Simulation summary

| formula | symmetry | case | theory | remark | calculated lowest direct band-gap energy E_dir [eV] | measured |
|---|---|---|---|---|---|---|
| Ga3AlP4 | Amm2 | +2% biaxial strain in the (001) plane | GW (G0W0 from PBE) | - | 2.065 | - |
| tetragonal hafnium germanate | P-4m2 | at 3 GPa | GW (G0W0 from PBEsol) | - | 2.627 | - |
| silicon-I | - | - | PBEsol0 | - | 4.000 | smallest direct gap 3.35 eV (298 K, unstrained, E0' transition at zone centre) |
| Li2TaNbO6 | C2 | - | r2SCAN | - | 4.350 | - |
| GeSb2SeTe3 | - | sheet, +2% uniaxial strain along a shortest lattice vector, other dimensions held | PBE0@PBE | - | 1.728 | - |
| Cd6S3Se2Te | Cm | -0.5% uniaxial strain along [100] | HSE06@PBE | - | 1.237 | - |
| t-zirconia | - | +1.5% biaxial strain in the (001) plane | PBE0@PBE | - | 6.617 | ZrO2 (tetragonal, P42/nmc): smallest direct gap 5.87 eV (film, nanostructure, 5 nm layers in Al2O3 nanolaminate, Al2O3 absorption subtracted, optical transmission and reflection) |
| zinc-blende ZnSe | F-43m | - | GW (G0W0 from PBE) | - | 2.109 | band gap 2.58 eV (sphalerite, at Γ) |
| anti-K2NiF4-type Sr4Sb2O | - | - | RPBE | - | 1.410 | - |
| orthorhombic KScTi2O6 | Amm2 | on the lattice of KScZr2O6 | r²SCAN+rVV10 | - | 3.174 | - |
| VReS4 | - | sheet | HSE06 | - | 1.867 | - |
| orthorhombic Ga2AlP3 | C222 | -3% biaxial strain in the (010) plane | PBE0@PBE | - | 2.693 | - |
| trigonal ordered AlP0.5As0.5 | P3m1 | - | PBE | - | 1.901 | - |
| MgZn3O4 | P3m1 | +1% biaxial strain in the (0001) plane | WC | - | 1.091 | Mg0.25Zn0.75O (alloy, wurtzite, P63mc): band gap 3.8 eV (film, 300 K, optical absorption) |
| cubic barium titanate | - | - | GW (G0W0 from LDA) | - | 3.272 | band gap 3.41 eV (thermal gap from high-temperature equilibrium conductivity (above 600 C), conductivity minimum vs PO2) |
| rutile TiO2 | P42/mnm | - | PBEsol | - | 1.869 | smallest direct gap 3.2 eV (rutile) |
| wolframite-type scandium tantalate | - | - | HSEsol | - | 5.688 | - |
| monoclinic SbTaF8 | P2/m | - | PBE0@PBE | - | 4.945 | - |
| cubic ordered SrZr0.5Hf0.5O3 | Fm-3m | - | HSE06@PBE | - | 5.370 | - |
| zinc-blende GaN | F-43m | - | HSE06@PBE | - | 3.031 | band gap 3.3 eV (zincblende, 0 K, direct) |
| CaLa4HgSe8 | I-4 | - | HSE06 | - | 1.178 | - |
| trigonal ordered Cd0.125Hg0.125Zn0.75S | P3m1 | - | HSE06@PBE | - | 1.839 | - |
| trigonal LuGaO3 | P3m1 | -2.4% biaxial strain in the (0001) plane | GW (G0W0 from PBE) | doubtful | 0.297 | - |
| rhombohedral MgAl2S2Se2 | R-3m | - | PBE+D3(BJ) | - | 2.316 | - |